Simulation summary

At the hybrid DFT (HSE06) level, tetragonal DyPaO4 (P4/mmm) (remark: 4f levels left out) shows a calculated smallest direct gap of 4.31 eV. According to hybrid DFT (HSE06), wurtzite gallium phosphide has a calculated smallest direct gap of 2.20 eV. When GaP (P63mc) is measured, the band gap is 2.19 eV (nanostructure, film, 10 K, photoluminescence excitation). According to HSE06+D3, chalcopyrite magnesium silicon phosphide has a calculated smallest direct gap of 1.85 eV, a theoretical density of 2.37 g/cm3 and an energy relative to the most stable decomposition products of -37 meV per atom. Measurements on MgSiP2 (I-42d) find a band gap of 2.2 eV and a density of 2.3 g/cm³ (chalcopyrite, 298 K, X-ray). At the hybrid DFT (HSE06) level, MgCdSi2As4 (I-4) shows a calculated smallest direct gap of 1.91 eV, a theoretical density of 4.32 g/cm3 and an energy relative to the most stable decomposition products of -2 meV per atom. According to hybrid DFT (HSE06), orthorhombic Cd3Ti2O7 (Cmc21) has a calculated smallest direct gap of 3.63 eV and a calculated band gap with SOC of 3.63 eV. At the hybrid DFT (HSE06) level, BiIn2GaS6 (P21/m) shows a calculated smallest direct gap of 2.76 eV. At the hybrid DFT (HSE06) level, InAsSe (Pnma) shows a calculated smallest direct gap of 1.29 eV. According to hybrid DFT (HSE06), tetragonal La2ReO5 (I4/m) has a calculated smallest direct gap of 2.15 eV and a calculated band gap with SOC of 1.99 eV. At the hybrid DFT (HSE06) level, rhombohedral zinc hexafluorosilicate (R-3) shows a calculated smallest direct gap of 8.77 eV. According to PBE0, monoclinic Dy2MgTiO6 (P21/c) (remark: 4f levels left out) has a calculated smallest direct gap of 5.98 eV. According to DFT (r2SCAN), orthorhombic Zn2GeSiN4 (Pmn21) has a calculated smallest direct gap of 2.51 eV. At the hybrid DFT (HSE06) level, LiBeSb (P63mc) shows a calculated smallest direct gap of 1.77 eV and a calculated band gap with SOC of 1.13 eV.